[r²SCAN] CsLi7(P2O7)2 (#2): calculated electronic band gap = 6.13 eV
[r²SCAN] Er3Cu4Si4 (#71): energy cost of the most favourable interchange of two atoms of different species = 1.48 eV
[r²SCAN] AgSc5S8 (C2/m): calculated direct band gap = 1.10 eV
[revTPSS] FeAl6 (#63): magnetic moment per atom = 0.00 μB/atom
[r²SCAN] Ti8H (#164): volume per atom = 15.6 Å³/atom
[r²SCAN] AgMg2AlSe4 (#121): magnetic moment per atom = 0.00 μB/atom
[r²SCAN] BaIn4 (#139), (100) face (remark: on (100), N next to Ba, H to Ba and In): kinetic barrier to dissociative adsorption of NH3 gas with the r2SCAN meta-GGA = 0.76 eV, NH3 dissociation barrier relative to the adsorbed molecule at the r2SCAN level = 1.46 eV, NH3 dissociation TS energy (r2SCAN) = 0.759 eV
[r²SCAN] W2Mo (#69), (111) face: surface energy per unit area = 3.58 J m-2
[HSE06, as a correction to r²SCAN] Sc2TeO6 (scandium tellurate) (#150), (03-32) face (remark: about 0.4 eV more on a face of like energy): EA (HSE06) = 3.32 eV, ionization energy of the lowest-energy surface (HSE06) = 8.37 eV
[r²SCAN] BaIn2 (Imma), no spin: E_f = -0.66 eV/atom
[r²SCAN+rVV10] tetragonal LaVO4 (I41/amd): volume per atom = 15.0 Å³/atom; vs measured: LaVO4 (P21/c): volume = 13.91 Å³/atom (diffraction)
[r²SCAN] LuTa3O9 (#11): E_f = -3.29 eV/atom